When the SnBi2Te4(10-17) surface (R-3m) (top layer Te, then Bi2SnTe2, from the bulk band edges) is calculated with r2SCAN+rVV10, the E_vac − E_VBM is 4.7 eV.
We ran r2SCAN+rVV10 on the C18H32MnN2O8P2(0 0 1) surface (P-1) (top layer H (out of HPO), then N (out of H2N), C, H (out of C3H3), C, CH, C, C and 2 H, from the bulk band edges) and found that its E_vac − E_VBM is 4.3 eV.
When the Cr2SrK2O8(01-12) surface (R-3m) (top layer O, then K, from the bulk band edges) is calculated with HSE06, the E_vac − E_VBM is 7.8 eV.
When the (100) surface of YInO3 (Pnma) (ending in 2 O over YO, from the bulk band edges) is calculated with r²SCAN, the E_vac − E_VBM is 6.2 eV.
When the V2ScO6(0 1 0) surface (Cm) (top layer V2ScO6, then V2ScO6, from the bulk band edges) is calculated with HSE06, the E_vac − E_VBM is 7.2 eV.
When the ZrHf2N4(1 3 0) surface (Cmcm) (top layer N, then Zr, from the bulk band edges) is calculated with HSE06, the E_vac − E_VBM is 4.5 eV.
When a (1 0 1)-oriented surface of antimonselite (Sb2Se3) (top layer Se, then Se, from the bulk band edges) is calculated with HSE06, the E_vac − E_VBM is 5.9 eV. As measured, Sb2Se3 (orthorhombic, Pbnm setting, Pnma) has an ionisation energy of 5.13 eV ((100) face, XPS valence band edge and secondary electron cut-off).
When the Be2ZnSe3(0 1 0) surface (Cc) (top layer ZnBeSe, then Se, from the bulk band edges) is calculated with HSE06, the E_vac − E_VBM is 6.3 eV.